Calculated properties

In4Ga2PAs5 in Pmm2, No. 25, neutral As monovacancy (site 5 of 5), 24-atom cell; HSE06; calculated max. energy gap near EF 0.392 eV; calculated energy gap between occupied and unoccupied states 0.000 eV
SrAg2SnS3Se in P1, No. 1, neutral Ag monovacancy (site 2 of 2), 32-atom cell; PBEsol; calculated max. energy gap near EF 0.209 eV; calculated energy gap between occupied and unoccupied states 0.000 eV
BiCrF6 in R-3, neutral Cr interstitial, 32-atom cell; r2SCAN; calculated max. energy gap near EF 0.779 eV; calculated energy gap between occupied and unoccupied states 0.000 eV
Cs2PbCl2At2 in I4/mmm, neutral Cl-on-At antisite, 35-atom cell; r2SCAN; calculated max. energy gap near EF 2.741 eV; calculated energy gap between occupied and unoccupied states 2.741 eV
FeCl3 in P1, No. 1, substitutional Se impurity at the Cl site (site 3 of 6), 1 in 24; r2SCAN; calculated max. energy gap near EF 0.984 eV; calculated energy gap between occupied and unoccupied states 0.984 eV
AlSCl, atomically thin sheet; HSE06; calculated max. energy gap near EF 4.773 eV; calculated energy gap between occupied and unoccupied states 4.773 eV
Al2B4N5As in R3, No. 146, substitutional Ge impurity at the Al site (site 2 of 2), 1 in 8; r2SCAN; calculated max. energy gap near EF 3.287 eV; calculated energy gap between occupied and unoccupied states 0.000 eV
Zn8S5Se3 in Pmm2, No. 25, neutral Se monovacancy (site 2 of 2), 32-atom cell; HSE06; calculated max. energy gap near EF 2.225 eV; calculated energy gap between occupied and unoccupied states 2.225 eV
Mg2GeSi2O8 in C2/m, neutral Ge-on-Si antisite, 26-atom cell; TPSS; calculated max. energy gap near EF 3.197 eV; calculated energy gap between occupied and unoccupied states 3.197 eV
Sn2Ge4SeTe5 in P3m1, Bi substituting for Sn (3-fold site), 1 in 6; HSE06; calculated max. energy gap near EF 0.206 eV; calculated energy gap between occupied and unoccupied states 0.000 eV
Fr2Se3 in Cc, No. 9; HSE06; calculated max. energy gap near EF 1.709 eV; calculated energy gap between occupied and unoccupied states 1.709 eV
α-Zn3V2O8, substitutional H impurity at the O site (4-fold site), 1 in 16; HSE06; calculated max. energy gap near EF 2.497 eV; calculated energy gap between occupied and unoccupied states 1.752 eV; total magnetic moment per cell 1 μ_B; maximum local spin moment 0.797 μ_B; vs experiment: undoped Zn3V2O8 (Cmce): band gap 2.96 eV (powder, UV-vis absorption edge with integrating sphere)